Simulation summary

At the PET-OMAD-S (machine-learned potential) level, 2H-ScCuO2 in P63/mmc (remark: without LO-TO splitting) shows a highest-frequency Γ mode without LO–TO splitting of 738 cm^-1.
At the PET-MAD-S 1.6 (machine-learned potential) level, zincblende GaSb (+2% biaxial strain in the (001) plane) (remark: without LO-TO splitting) shows a highest-frequency Γ mode without LO–TO splitting of 215 cm^-1. Experiment gives unstrained GaSb (zinc blende, F-43m) a highest zone-centre phonon of 225.6 cm⁻¹ (Raman scattering).